r2SCAN+rVV10 run on In₃PAs₂ (P3m1) finished: formation energy from the elements = -0.35 eV per atom
LDA run on B2 nickel monoaluminide (Pm3̄m) finished: elastic stiffness c13 = 164.1 GPa, elastic stiffness c33 = 238.8 GPa, elastic stiffness c44 = 135.1 GPa [measured: C44 112.1 GPa (B2)]
LDA run on Y₂HfGeO₇ (Cm), at a pressure of 2.5 GPa finished: computed energy band gap = 2.28 eV
r2SCAN run on WMo₂N₃ (Cmc2₁) finished: lattice parameter along the a axis = 2.844 Å, unit-cell parameter b = 14.81 Å, c = 5.720 Å, D_calc = 11.51 g cm⁻³, mean nearest-neighbor separation = 2.166 Å, distance from nitrogen to the closest atom in its first coordination shell = 2.152 Å
AM05 run on MnPtCo2Ni4 (Pmm2) finished: magnetic moment per atom = 1.01 μB per atom
LDA run on TaGeSi (Cm), lattice fixed to that of WGeSi finished: mean nearest-neighbor separation = 2.622 Å, mean distance between the tantalum site and the 10 closest atoms = 2.650 Å
PET-MAD-S 1.6 (machine-learned potential) run on BaAlSi (P6̄m2) finished: formation energy from the elements = -0.48 eV per atom
Tersoff (force field) run on ordered Si₀.₅Ge₀.₅ (R3m), (0001) biaxial strain, ε = +1% (remark: without LO-TO splitting) finished: highest optical phonon frequency at Γ = 480 cm-1 [measured: Si0.5Ge0.5 (diamond-type random alloy, Fd-3m): highest zone-centre phonon 490 cm⁻¹ (film, 300 K, Raman scattering)]
LDA run on Mg₃FeTe₄ (P4̄m2) finished: density of states within about 0.4 eV of the Fermi energy = 0.414 states/eV per atom, maximum local spin moment = 2.689 μB
PBE run on Sc₂GaN₃ (P3̄m1) finished: bulk modulus K = 202 GPa
PW91 run on cubic CaZrO3 (Pm-3m), started as Pm-3m finished: computed lowest direct bandgap = 3.643 eV
PBE run on Y₂GeSiO₇ (Cm) finished: distance from silicon to the closest atom in its first coordination shell = 1.645 Å, distance from Si to its farthest first-shell neighbor = 1.658 Å